PET-MAD-S 1.6 (machine-learned potential) gives orthorhombic V5W3 (#65) (remark: without LO-TO splitting) an ω_max(Γ) of 274 cm⁻¹.

PET-OMAD-S (machine-learned potential) predicts that trigonal magnesium germanium nitride (#156) (remark: without LO-TO splitting) has an ω_max(Γ) of 816 cm⁻¹.

DFT (PBEsol) gives orthorhombic WMoIrCo (#47) (-1.2% (001) biaxial strain) (remark: without LO-TO splitting) an ω_max(Γ) of 242 cm⁻¹.

r2SCAN meta-GGA gives trigonal SnSiC (#164) (-1.5% strain applied along the [1-100] axis) (remark: without LO-TO splitting) an ω_max(Γ) of 802 cm⁻¹.

DFT (PBEsol) gives tetragonal SnSi5 (#119) (+1.2% strain applied along the [110] axis) (remark: without LO-TO splitting) an ω_max(Γ) of 473 cm⁻¹.

DFT (PBEsol) predicts that tetragonal La2SbTe (#123) (remark: without LO-TO splitting) has an ω_max(Γ) of 154 cm⁻¹.

GAM predicts that rhombohedral ordered In0.6Al0.4P0.2Sb0.8 (#160) (remark: doubtful: the pseudopotential, basis or grid may have caused an error; without LO-TO splitting) has an ω_max(Γ) of 399 cm⁻¹.

DFT (PBEsol) gives trigonal Sr2GeN2F2 (#164) (remark: without LO-TO splitting) an ω_max(Γ) of 993 cm⁻¹.

PET-OMAD-S (machine-learned potential) gives tetragonal RbAlSe2 (#140) (remark: without LO-TO splitting) an ω_max(Γ) of 392 cm⁻¹.

MACE-MPA-0 (machine-learned potential) predicts that hexagonal Y2AgAuTe (#187) (pressure: 3 GPa) (remark: without LO-TO splitting) has an ω_max(Γ) of 193 cm⁻¹.

HSE06 hybrid DFT gives MgSe2 (R-3m) (+1.2% biaxial strain in the (0001) plane) (remark: without LO-TO splitting) an ω_max(Γ) of 296 cm⁻¹.

r2SCAN meta-GGA predicts that tetragonal ordered Sn0.5Ge0.5P (#122) (remark: without LO-TO splitting) has an ω_max(Γ) of 353 cm⁻¹.

HSE06 hybrid DFT gives hexagonal SrHgSn (#186) (remark: without LO-TO splitting) an ω_max(Γ) of 139 cm⁻¹.

PET-OMAD-S (machine-learned potential) gives tetragonal K2AlH5 (#123) (remark: without LO-TO splitting) an ω_max(Γ) of 1479 cm⁻¹.

rVV10 gives trigonal TeP2O6F2 (#147) (remark: without LO-TO splitting) an ω_max(Γ) of 1000 cm⁻¹.

r2SCAN+rVV10 gives CaC2 (P42/mnm) (remark: without LO-TO splitting) an ω_max(Γ) of 1947 cm⁻¹. As measured, CaC2 (I4/mmm) has a highest zone-centre phonon of 1864 cm⁻¹ (powder, Raman at room temperature).